First-principles data

According to PBE, GaBP2 [R3m, #160] (+1% uniaxial strain along [0001]) has a computed direct band gap of 1.284 eV. According to HSE06@PBE, cubic calcium fluoride (+2% biaxial strain in the (001) plane, other dimensions held) has a computed direct band gap of 9.134 eV. In the lab, unstrained CaF2 (Fm-3m) shows a smallest direct gap of 12.1 eV (far-UV reflectance). At the HSE06@PBE level, cristobalite-like boron phosphate (-0.5% uniaxial strain along [100]) shows a computed direct band gap of 9.821 eV. According to HSE06@PBE, ordered AlSe0.25S0.75 [P3m1, #156] (on the lattice of Ga4SeS3) has a computed direct band gap of 3.077 eV. According to HSE06@PBE, ordered Mg0.5Zn0.5Cl2 [I4_1/amd, #141] has a computed direct band gap of 2.840 eV. According to HSE06@PBE, ordered Na0.5K0.5Cl [R-3m, #166] (on the lattice of NaAgCl2) has a computed direct band gap of 6.894 eV. According to LAK, zirconium diselenide (ZrSe2) [P2_1/c, #14] has a computed direct band gap of 1.149 eV. Experimentally, ZrSe2 (P-3m1) has a smallest direct gap of 1.61 eV. At the HSE06@PBE level, zinc blende cadmium selenide shows a computed direct band gap of 1.388 eV. In experiments on it, the band gap is 1.7 eV (zincblende, 300 K). At the HSE06@PBE level, R-Nb2O5 [C2/m] (+0.5% uniaxial strain along [010]) shows a computed direct band gap of 4.876 eV. Measurements on unstrained Nb2O5 (orthorhombic, Pbam) find a band gap of 3.5 eV. At the GW (G0W0@PBE) level, WZ aluminum arsenide (+3% biaxial strain in the (0001) plane, other dimensions held) shows a computed direct band gap of 1.896 eV. Measurements on unstrained AlAs (F-43m) find a smallest direct gap of 2.9 eV (300 K). According to r2SCAN, Ca2ScTe3F [I4mm, #107] (at 3 GPa) has a computed direct band gap of 0.944 eV. According to GW (G0W0@PBE), ordered Si0.625Ge0.375 [P-43m, #215] (at 2 GPa) has a computed direct band gap of 0.873 eV. According to PBEsol, spinel zinc rhodium oxide has a computed direct band gap of 0.871 eV. In experiments on ZnRh2O4 (Fd-3m), the band gap is 2.1 eV (normal spinel, approximate value, ligand-field gap). At the GW (G0W0@LDA) level, potassium tantalate (KTaO3) [Pm-3m, #221] (-0.8% biaxial strain in the (001) plane) shows a computed direct band gap of 4.338 eV. In the lab, unstrained KTaO3 (Pm-3m) shows a smallest direct gap of 4.15 eV (295 K, spectroscopic ellipsometry). According to GW (G0W0@PBE), stannous fluoride (SnF2) [Fm-3m, #225] (on the lattice of PbF2) has a computed direct band gap of 5.185 eV. According to HSE06, La2ScLuO6 [Pm, #6] has a computed direct band gap of 5.281 eV.